First-principles data

With DFT-PBEsol, we obtain for a two-dimensional (2D) nanosheet of Sb2Se3 a lattice parameter a of 3.970 angstrom, a b-axis length of 9.970 angstrom and a vertical distance between the top and bottom atoms of 6.008 angstrom. With DFT-PBEsol, we obtain for a Si substitutional on Sb in Al4PAs2Sb (R3m) (1 out of 4) a lattice parameter a of 4.020 angstrom, a unit-cell edge length c of 40.00 angstrom, a ⟨d⟩ from the doped site to its 4 NNs of 2.421 angstrom and a relative variation of the volume per atom of -1.878 %. With DFT-PBE, we obtain for Br substituting for Te in HgZnSeTe (Pmm2) (1 in 8) a lattice parameter a of 4.302 angstrom, a b-axis length of 4.396 angstrom, a unit-cell edge length c of 6.356 angstrom, a ⟨d⟩ from the doped site to its 4 NNs of 2.964 angstrom and a relative variation of the volume per atom of 0.781 %. With DFT-r2SCAN, we obtain for Hf4TiC2N3 (Cm) a lattice parameter a of 5.557 angstrom, a b-axis length of 3.210 angstrom and a unit-cell edge length c of 13.11 angstrom. Calculations on GaBPAs (R3m) with DFT-r2SCAN yield a lattice parameter a of 3.604 angstrom and a unit-cell edge length c of 18.10 angstrom. With DFT-r2SCAN, we obtain for Ir4Cd (R-3m) a lattice parameter a of 2.764 angstrom, a unit-cell edge length c of 34.22 angstrom, a mass density of 19.38 g/cm3, a mean NN distance of 2.711 angstrom and a min. internuclear distance of 2.697 angstrom. Calculations on Li4SrN2 (I4_1/amd) with DFT-PBEsol yield a lattice parameter a of 3.782 angstrom, a unit-cell edge length c of 26.68 angstrom, a mass density of 2.495 g/cm3, a mean NN distance of 2.054 angstrom and a min. internuclear distance of 1.894 angstrom. In experiments on it, a = 3.822, c = 27.042 Å. With DFT-r2SCAN, we obtain for a Sb substitutional on Bi in BaMg2Bi2 (P-3m1) (1 out of 12) a lattice parameter a of 4.869 angstrom, a unit-cell edge length c of 8.285 angstrom, a ⟨d⟩ from the doped site to its 4 NNs of 2.915 angstrom and a relative variation of the volume per atom of -0.419 %. Calculations on an As substitutional on Se (next to 3 Mo) in SnMoSe4 (P-6m2) (1 out of 16) with PBE+D3(BJ) yield a lattice parameter a of 3.531 angstrom, a unit-cell edge length c of 12.08 angstrom, a ⟨d⟩ from the doped site to its 3 NNs of 2.596 angstrom and a relative variation of the volume per atom of -2.035 %. Calculations on B1 AlN with DFT-PBEsol yield a lattice parameter a of 4.045 angstrom. Experiment gives it a = 4.045 Å (powder). Calculations on SnSb2Te4 (R-3m) with rev-vdW-DF2 yield a lattice parameter a of 4.368 angstrom, a unit-cell edge length c of 41.42 angstrom, a mass density of 6.350 g/cm3, a mean NN distance of 3.086 angstrom and an average interlayer distance d of 13.81 angstrom. Experimentally, SnSb2Te4 (R-3m) has a = 4.298, c = 41.57 Å (trigonal) and a density of 6.493 g/cm³ (trigonal, calculated from lattice parameters). With DFT-r2SCAN, we obtain for AlB2-type ZrB2 (P6/mmm) a lattice parameter a of 3.168 angstrom and a unit-cell edge length c of 3.551 angstrom. When it is measured, a = 3.167 Å (AlB2 type). With r²SCAN+D3(BJ), we obtain for a S substitutional on Cl in BeCl2 (C2/c) (1 out of 20) a lattice parameter a of 7.287 angstrom, a b-axis length of 9.780 angstrom, a unit-cell edge length c of 5.106 angstrom, a ⟨d⟩ from the doped site to its 2 NNs of 2.076 angstrom and a relative variation of the volume per atom of -0.294 %. Calculations on ZrTiNbN3 (Imm2) with DFT-PBE yield a lattice parameter a of 3.121 angstrom, a b-axis length of 4.432 angstrom, a unit-cell edge length c of 9.435 angstrom, a mass density of 6.973 g/cm3, a mean NN distance of 2.178 angstrom and a min. internuclear distance of 2.126 angstrom. With DFT-r2SCAN, we obtain for CsMgF3 (Pm-3m) a lattice parameter a of 4.185 angstrom. Calculations on PtNiAl2 (Pmmm) with DFT-PBE yield a lattice parameter a of 2.984 angstrom, a b-axis length of 3.021 angstrom, a unit-cell edge length c of 5.957 angstrom, a mass density of 9.513 g/cm3, a mean NN distance of 2.563 angstrom and a min. internuclear distance of 2.530 angstrom. With DFT-r2SCAN, we obtain for Mg6CdZnO8 (P2/m) a lattice parameter a of 5.240 angstrom, a b-axis length of 3.018 angstrom and a unit-cell edge length c of 10.09 angstrom. Calculations on Ga3Al3N5P (P3m1) with DFT-r2SCAN yield a lattice parameter a of 3.248 angstrom and a unit-cell edge length c of 16.08 angstrom. Calculations on a Ca substitutional on Y (site 1 of 3) in Y3ScO6 (R3) (1 out of 9) with DFT-r2SCAN yield a lattice parameter a of 5.692 angstrom, a unit-cell edge length c of 14.79 angstrom, a ⟨d⟩ from the doped site to its 6 NNs of 2.368 angstrom and a relative variation of the volume per atom of 0.336 %. With DFT-PBE, we obtain for a Mg substitutional on Ag (site 1 of 2) in Ag3Cl2Br (Immm) (1 out of 15) a lattice parameter a of 4.051 angstrom, a b-axis length of 5.723 angstrom, a unit-cell edge length c of 12.06 angstrom, a ⟨d⟩ from the doped site to its 6 NNs of 2.627 angstrom and a relative variation of the volume per atom of 1.385 %. With DFT-PBEsol, we obtain for a W substitutional on Li in LiNiZn2 (Fm-3m) (25% W-doped) a lattice parameter a of 5.812 angstrom, a ⟨d⟩ from the doped site to its 8 NNs of 2.592 angstrom and a relative variation of the volume per atom of 1.642 %. Calculations on Sr substituting for Cs (7-fold site) in Cs2SnSe3 (C2/m) (25% Sr) with DFT-r2SCAN yield a lattice parameter a of 14.39 angstrom, a b-axis length of 7.420 angstrom, a unit-cell edge length c of 10.56 angstrom, a ⟨d⟩ from the doped site to its 7 NNs of 3.393 angstrom and a relative variation of the volume per atom of -7.102 %. Calculations on NbVCO (R3m) with DFT-r2SCAN yield a lattice parameter a of 3.066 angstrom and a unit-cell edge length c of 15.34 angstrom. Calculations on trigonal Te (P3_121) with DFT-PBEsol yield a lattice parameter a of 4.314 angstrom and a unit-cell edge length c of 5.962 angstrom. In the lab, it shows a = 4.45 Å (A8, 293 K).